LiCoMnO4 (Imma) was studied in DFT-PBE, where its maximum spin magnetic moment on a single atom equals 2.479 μB.
rutile manganese(II) fluoride was studied in DFT-PBEsol, where its maximum spin magnetic moment on a single atom equals 4.516 μB. Experimentally, MnF2 (P42/mnm) has an ordered moment of 5.12 μB (for Mn, neutron powder diffraction).
Within DFT-PBEsol, a N-on-O substitution in RbH$_2$CdOI$_3$ (Cc, No. 9) (on 1 of 4 sublattice sites) (remark: doubtful) is found to have a maximum spin magnetic moment on a single atom of 0.513 μB.
Within DFT (r2SCAN), a neutral As vacancy (site 4 of 6) in GaAlAs2 (P3m1) (48-atom cell) is found to have a maximum spin magnetic moment on a single atom of 0.068 μB.